- BaSrLaNbO6 (Cm): r2SCAN formation energy -3.34 eV atom⁻¹
- Ga₂Pt₂Sn (No. 164): LDA formation energy -0.47 eV atom⁻¹
- cubic Br₃CsPb: WC (remark: doubtful: it includes the strain energy of another functional's geometry) relative total energy (Pnma phase taken as zero) 14.16 meV/atom
- B2Br3I3 (Pm), at 8 GPa: DD-RSH-CAM calculated band gap 3.33 eV
- rutile-type F₂Mn: PBEsol magnetic moment 0.00 μB per atom
- C-type Lu₂O₇Si₂, +1.12% shear strain between [001] and [010]: DD-RSH-CAM+SOC calculated band gap 8.67 eV; vs experimental value: unstrained Lu2O7Si2 (C2/m): optical gap 7.15 eV (10 K, exciton peak in synchrotron VUV luminescence excitation)
- C₁₀H₆Br₂CuI₄N₂ (No. 2): r2SCAN (remark: doubtful: it includes the strain energy of another functional's geometry) formation energy -0.04 eV atom⁻¹
- YSO (Cm): HSE06 average volume per atom 18.3 Å3/atom
- B2NP (Pmma): r2SCAN+D3(BJ) lattice parameter along the a axis 6.930 Å, b-axis length 2.821 Å, lattice parameter c 5.024 Å, density 2.252 g/cm³, average nearest-neighbor distance 1.555 Å
- Au₂GdMg (No. 225), on the lattice of GdAu2Li: PET-OMat-S (machine-learned potential) longitudinal sound velocity v_l (polycrystalline) 2.945 km/s, polycrystalline transverse sound velocity 1.032 km/s, Θ_D (elastic) 126.6 K
- GeTaV (No. 189): HSE06 (remark: doubtful) formation energy -0.57 eV atom⁻¹
- S₂ScTl (No. 166): HSE06 average volume per atom 23.3 Å3/atom
- B₂PuRu₃ (No. 191): HSE06 magnetic moment 0.68 μB per atom
- CoRu₅Ta₂ (No. 123), -3% biaxial strain in the (100) plane: PBEsol average volume per atom 13.6 Å3/atom
- Mo₂S₂Se₄Ti (No. 156), -3% uniaxial strain along [1-100]: HSE06+D3(BJ) average DOS within approximately ±0.2 eV of the Fermi level 0.100 states/eV per atom
- BiGaHf₂Pt₂ (No. 43): r2SCAN lattice parameter along the a axis 8.938 Å, b-axis length 8.947 Å, lattice parameter c 12.58 Å, density 13.55 g/cm³, average nearest-neighbor distance 2.666 Å
- YCoNiAs2 (P4/nmm): MACE-MPA-0 (machine-learned potential) average volume per atom 15.9 Å3/atom
- alpha-Zn2V2O7 (C2/c): vdW-DF-cx directional harmonic mean hole mass ⟨1/m_h*⟩⁻¹ 2.010 m_0
- InMgNiPt (No. 216), +2% uniaxial strain along [111]: HSE06 calculated band gap 0.00 eV
- O₃SbSr (No. 12): HSE06 calculated band gap 1.82 eV
- Cd₂S₃Se₂Zn₃ (No. 160), +1.6% uniaxial strain along [0001]: Stillinger-Weber (force field) average volume per atom 23.2 Å3/atom
- CoNiB (Aem2), +1.5% biaxial strain in the (100) plane, other dimensions held: PET-OMat-S (machine-learned potential) ΔE vs. the undeformed cell 6.751 meV/atom, ⟨σ_∥⟩ (tension positive) 7.979 GPa
- Al₈As₇Sb (No. 121): MACE-MPA-0 (machine-learned potential) formation energy -0.43 eV atom⁻¹
- antiperovskite CuFe₃N: r2SCAN average volume per atom 10.9 Å3/atom
- Bi₂CaIn₂ (No. 194): LDA formation energy -0.32 eV atom⁻¹
- AgCo₂In₄Ti₄ (No. 10): PBEsol (remark: doubtful: the average over energy may be far from the value at the Fermi level itself, and can even change the other way) average DOS within approximately ±0.4 eV of the Fermi level 0.724 states/eV per atom
- Co₃Ru₄ (No. 139): PET-OMat-S (machine-learned potential) single-crystal elastic constant C44 193.3 GPa, Poisson's ratio from the Hill-averaged bulk and shear moduli 0.240, longitudinal sound velocity v_l (polycrystalline) 6.065 km/s, polycrystalline transverse sound velocity 3.547 km/s, Θ_D (elastic) 503.9 K
- Al₃Co₄Ni₃ (No. 156): PBEsol magnetic moment 0.69 μB per atom
- CsDySe₂ (No. 166), on the lattice of DyTlSe2: PBEsol magnetic moment 1.25 μB per atom
- Ba₂MnO₆Te (No. 225): PBEsol average volume per atom 13.6 Å3/atom; vs experimental value: volume 13.91 Å³/atom (diffraction)
- GeLi₂Se₄Sr (No. 121), at 1.5 GPa: r2SCAN average volume per atom 23.4 Å3/atom
- Mo₃NiZr₂ (No. 166): SevenNet-l3i5 (machine-learned potential) compression modulus 170 GPa